Simulation summary

formula  space group  system  lab value  method  remark  result
tungsten molybdenum nitride (WMo5N6)  C2/m  -  -  PET-OMAD-S (machine-learned potential)  -  volume 9.8 Å³ per atom
GeSi2N4  Pm  (001)-plane biaxial strain: +1%  -  GFN1-xTB (tight binding)  -  volume 12.0 Å³ per atom
ScNbO4  P-4m2  at 15 GPa  -  DFT-PBE  -  lattice constant a 3.452 Å; lattice constant c 5.059 Å; density 5.560 g/cm³; mean distance to the nearest neighbour 2.001 Å; shortest distance from Sc to its first shell of neighbours 2.033 Å; longest distance from Sc to its first shell of neighbours 2.033 Å
3R-MoSe2  R3m  -  -  GFN1-xTB (tight binding)  doubtful: it relaxed to a cell whose proportions differ from the given one's by over 8%  volume 20.2 Å³ per atom
ordered GeS0.25Se0.75  Pmm2  -  -  rev-vdW-DF2  -  formation energy -0.25 eV per atom
GaCI  P-3m1  -  -  DFT (LDA)  -  density of states within about 0.2 eV of the Fermi level 0.311 states/eV per atom
Ca2Zr2SSe5  Amm2  -  -  DFT-PBE  -  density 3.990 g/cm³; mean distance to the nearest neighbour 2.681 Å; lattice constant a 6.355 Å; lattice constant b 6.977 Å; lattice constant c 12.94 Å; mean distance from the Ca site to its 12 nearest neighbours 3.637 Å
Pt-Cu-Al compound PtCuAl3  P3m1  (0001)-plane biaxial strain: -1%  -  DFT-PBE  -  strain normal to the (0001) plane 0.540 %
FeMo2  P-3m1  P-3m1 order with 50% unlike pairs  -  DFT-PBEsol  -  density of states within about 0.4 eV of the Fermi level 0.790 states/eV per atom; spin polarisation near the Fermi level 13.27 %; largest spin moment on one atom 2.306 μB; energy relative to the P-3m1 order with 67% unlike pairs -11.36 meV/atom
Y-Sc-Au-Ga compound YScAuGa  P-43m  (001)-plane biaxial strain: -0.8%  -  DFT-PBEsol  -  density 8.144 g/cm³; mean distance to the nearest neighbour 2.948 Å; shortest distance from Au to its first shell of neighbours 2.933 Å; longest distance from Au to its first shell of neighbours 3.026 Å; strain normal to the (001) plane 1.246 %
NiAs-type NiS  -  (0001)-plane biaxial strain: -1%  unstrained NiS (R3m): highest zone-centre phonon = 370 cm⁻¹ (Raman)  MACE-MPA-0 (machine-learned potential)  without LO-TO splitting  highest zone-center phonon frequency 267 cm⁻¹
Pt-Cu-Al compound PtCu2Al3  Fmm2  under an applied pressure of 3 GPa  -  DFT-r2SCAN  -  density of states within about 0.2 eV of the Fermi level 0.323 states/eV per atom
YSc2InN4  I-4m2  -3% uniaxial strain along [110]  -  PBE0  -  theoretical smallest direct gap 2.367 eV
hafnium tin oxide (HfSnO4)  Cmmm  uniaxially strained by -1% along [010]  -  DFT-PBE  -  volume 12.6 Å³ per atom
indium tungsten oxide (InWO3)  Pm-3m  uniaxially strained by +1.5% along [001]  -  DFT-PBEsol  -  volume 12.5 Å³ per atom
Si  C2/m  (001)-plane biaxial strain: +1.6%  -  PET-OMat-S (machine-learned potential)  -  lowest optical phonon at the zone centre (negative if imaginary) 109.6 cm⁻¹